First-principles data

Within BLYP, NbAu2 in P6/mmm, no. 191 is found to have a lattice constant a of 4.787 Å and a lattice constant c of 2.809 Å. Experimentally, NbAu2 (P6/mmm) has a = 4.63, c = 2.73 Å (diffraction).
Sr2CuO2Br2 in I4/mmm, no. 139 was studied in hybrid DFT (HSE06), where its formation energy equals -2.07 eV/atom.
KSi2P3 in C2/c was studied in B3LYP, where its calculated band gap equals 2.25 eV.
ZrTe3O8 in Ia-3, no. 206 was studied in revPBE+D3, where its calculated band gap equals 3.68 eV.